Simulation summary

CsCl (F-43m); GW (G₀W₀@PBE); calculated E_g^dir 7.548 eV; vs measured: CsCl (Pm-3m): band gap 8.3 eV
BiLuO3 (P3m1, no. 156); DFT (PBE); compression modulus 133 GPa
Ga3AlN4 (P3m1); HSE06@PBE; calculated E_g^dir 3.663 eV; vs measured: Ga3AlN4 (alloy, P63mc): band gap 3.95 eV (film, 106 nm, 300 K, spectroscopic ellipsometry)
TiO2-II, +1% uniaxial deformation along [001]; DFT-LDA; lattice parameter a 4.485 Å; lattice parameter b 5.434 Å; c-axis lattice parameter 4.902 Å; ρ_calc 4.439 g/cm³; mean nearest-neighbor separation 1.866 Å; shortest O nearest-neighbour distance 1.866 Å; vs measured: TiO2 (Pbcn): a = 4.531, b = 5.501, c = 4.906 Å (powder, on the paper's own axes); unstrained TiO2 (TiO2 II (α-PbO2 type), Pbcn): density 4.329 g/cm³
ZrTiN2 (P4/mmm, no. 123), +1% biaxial strain parallel to (110), zero out-of-plane strain; SCAN; electronic DOS in a window of about ±0.2 eV centered on the Fermi energy 0.410 states/eV per atom; mean Fermi velocity ⟨v_F⟩ 7.444 10⁵ m/s
Hf5C4N (R-3m, no. 166); r2SCAN meta-GGA; electronic DOS in a window of about ±0.2 eV centered on the Fermi energy 0.136 states/eV per atom
HfGe2WO8 (Cmm2, no. 35); DFT (PBEsol); formation enthalpy -2.19 eV atom⁻¹
Pt3CoSiGe3 (Pm, no. 6); r2SCAN meta-GGA; formation enthalpy -0.45 eV atom⁻¹
GeSb2Se2Te2, 2D sheet, +1.5% uniaxial strain along the shortest lattice vector, other dimensions fixed; rVV10 (remark: without LO-TO splitting); ω_max(Γ) 179 cm-1
ZrSe2 (P4_2/nmc, no. 137); HSE06@PBE; calculated E_g^dir 1.505 eV; vs measured: ZrSe2 (P-3m1): smallest direct gap 1.61 eV
Zr3HfTi4Si8 (Pmm2); DFT (PBEsol); electronic DOS in a window of about ±0.4 eV centered on the Fermi energy 0.578 states/eV per atom
MnCoPt3Ni3 (P-4m2); DFT-LDA; net magnetic moment μ 0.00 μB per atom
KCuH2Te2 (Pm, no. 6); DFT (PBE); mean distance d_avg of the 10 nearest atoms from the Cu site 3.033 Å
InGa3O6 (R3, no. 146), +2.4% uniaxial deformation along [0001]; GFN1-xTB (tight binding); lowest zone-center optical phonon frequency (negative if imaginary) 76.15 cm-1
hexagonal VB2; r2SCAN meta-GGA; volume per atom 7.8 Å3/atom; vs measured: volume 7.82 Å³/atom (diffraction)
delafossite CuAlO2 (R-3m, no. 166); DFT (PBE); lattice parameter a 2.882 Å; c-axis lattice parameter 17.12 Å; ρ_calc 4.957 g/cm³; mean nearest-neighbor separation 1.895 Å; vs measured: a = 2.858, c = 16.958 Å (delafossite), density 5.104 g/cm³ (rhombohedral, X-ray)